DFT results

RuNiGeSi(100) surface (P21), 14.0 Å film
functional: vdW-DF
work function: 4.2 eV

CoAuPb4(100) surface (I422), 10.3 Å film
functional: PBEsol
work function: 3.8 eV

face-centered cubic Sn(111) surface, 8.4 Å film
functional: PBEsol
work function: 3.7 eV
measured: Sn (γ): work function = 4.38 eV (outgassed surface, photoelectric threshold)

WP2 (Cmc21), (010) surface, 11.1 Å film
functional: PBEsol
work function: 4.9 eV

FeCo3(111) surface (Pm-3m), 8.0 Å film
functional: r2SCAN
work function: 5.2 eV

PtCuAl4(11-20) surface (R-3m), 6.2 Å film
functional: PBEsol
work function: 4.5 eV

CoPd, thin (11-20)-oriented layer, about 8 Å thick, with Cu for the outermost Pd
functional: PBE
work function: 4.4 eV

Co(001) surface (Fm-3m), 13.9 Å film
functional: r2SCAN
work function: 4.4 eV
measured: Co (fcc, Fm-3m): work function = 5 eV

PaC2 (I4/mmm), (001) surface, 12.2 Å film
functional: r2SCAN+SOC
work function: 4.5 eV

CuSnO2 (P4mm), two-dimensional (2D) nanosheet, 1 layer
functional: PBE+D3(BJ)
work function: 5.1 eV

CoNiSi4 (R-3m), (11-20) surface, 5.7 Å film
functional: PBE
work function: 4.9 eV

KHg2, thin (110)-oriented layer, about 9 Å thick, with Zn for the outermost Hg
functional: r2SCAN
remark: doubtful
work function: 2.8 eV

TiCo2Mn(110) surface (Fm-3m), 6.0 Å film
functional: r2SCAN
remark: doubtful
work function: 4.5 eV

WC-type MoC(11-20) surface, 10.1 Å film
functional: PBEsol
work function: 4.3 eV
measured: MoC (phase not stated): work function = 3.8 eV

Y2C electride(11-20) surface, 5.3 Å film
functional: PBEsol
work function: 3.0 eV
measured: Y2C (R-3m): work function = 2.9 eV (polycrystal, photoelectron spectroscopy)

NiAs-type VP(10-10) surface, 10.7 Å film
functional: PBE
work function: 4.7 eV

TiSe(001) surface (Pnma), 6.2 Å film
functional: PBE
work function: 3.9 eV

PbTe, thin (001)-oriented layer, about 10 Å thick, with Cd for the outermost Pb
functional: LDA
work function: 5.5 eV

HfSTe (P3m1), two-dimensional (2D) nanosheet, 1 layer
functional: PBE+D3(BJ)
remark: doubtful
work function: 4.6 eV

HfTiN2(110) surface (P4/mmm), 8.8 Å film
functional: PBE
work function: 2.3 eV

CoAl3(11-20) surface (R-3m), 7.0 Å film
functional: LDA
work function: 4.1 eV

Li2ScAg2 (C2/m), (110) surface, 10.4 Å film
functional: PBEsol
work function: 2.8 eV

MgCuAl2, thin (001)-oriented layer, about 7 Å thick, with Zn for the outermost Al
functional: PBE
work function: 4.0 eV

Al2MnCu(110) surface (P4/mmm), 8.0 Å film
functional: PBEsol
work function: 4.7 eV

HfTe2 (P-3m1), sheet, 4 layers
functional: LDA
work function: 5.0 eV

Bi2InSbTe3Se3, neutral In-on-Te antisite (next to 2 Bi, 2 In and 2 Sb) in a sheet, 20-atom cell
functional: PBE+D3
remark: doubtful
work function: 4.8 eV

WGe2(001) surface (I4/mmm), 12.3 Å film
functional: r2SCAN+rVV10
work function: 4.7 eV

LiAl3, thin (100)-oriented layer, about 10 Å thick, with Pb for the outermost Al
functional: PW91
work function: 3.8 eV

LaIrP(110) surface (I41md), 4.4 Å film
functional: PBEsol
work function: 2.9 eV

Ge2SiC3(010) surface (Cm), 4.8 Å film
functional: SCAN
work function: 4.8 eV

HfSeTe, Cl substituting for Te in a sheet, 14.3% Cl
functional: PBEsol
remark: doubtful
work function: 4.7 eV

SrCaSn(010) surface (Pnma), 5.1 Å film
functional: PBEsol
remark: doubtful
work function: 2.6 eV